Calculated properties

We ran DFT-PBEsol on monoclinic TiV$_3$O$_8$ (space group P2/m) (at a pressure of 10 GPa) and found that its volume is 9.5 Å³/atom.
When orthorhombic Y$_2$BAlN$_4$ (space group Pmm2) is calculated with DFT-PBE, the volume is 12.6 Å³/atom.
We ran DFT-r2SCAN on orthorhombic TaVN$_2$ (space group Amm2) (+0.8% (001) biaxial strain) and found that its volume is 9.9 Å³/atom.
When orthorhombic ordered W$_{0.25}$Mo$_{0.75}$N (space group Fmm2) (uniaxial strain ε = -1.6% along [010]) is calculated with PET-MAD-S 1.6 (machine-learned potential), the volume is 10.0 Å³/atom.
When vacancy-ordered double perovskite Cs$_2$TiCl$_6$ is calculated with DFT-PBEsol, the volume is 29.3 Å³/atom. In the lab, it shows a volume of 29.64 Å³/atom (diffraction).
When cubic ordered InSb$_{0.25}$As$_{0.75}$ (space group P$\bar{4}$3m) is calculated with PET-OMAD-S (machine-learned potential), the volume is 29.8 Å³/atom.
We ran EAM (force field) on Ti3Cu2Al (space group Pmmn) (+1.6% uniaxial strain along [010]) (remark: doubtful: it relaxed to a cell whose proportions differ from the given one's by over 8%) and found that its volume is 15.7 Å³/atom.
When tetragonal In$_5$GaP$_6$ (space group P$\bar{4}$m2) (uniaxial strain ε = -1% along [001]) is calculated with PET-OMat-S+D3(BJ) (machine-learned potential), the volume is 24.5 Å³/atom.
When orthorhombic Ga$_4$NP$_2$As (space group Amm2) (at a pressure of 8 GPa) is calculated with PET-MAD-S 1.6 (machine-learned potential), the volume is 17.1 Å³/atom.
When MnS (space group R-3m) (+0.8% uniaxial strain along [0001]) is calculated with MACE-MPA-0 (machine-learned potential), the volume is 16.8 Å³/atom. When unstrained MnS (F-43m) is measured, the volume is 21.95 Å³/atom (diffraction).
We ran DFT-PBEsol on tetragonal MnCo$_4$Ni$_3$ (space group P$\bar{4}$m2) and found that its volume is 10.6 Å³/atom.
We ran DFT (LDA) on tetragonal YScN$_2$ (space group P4/mmm) and found that its volume is 12.5 Å³/atom.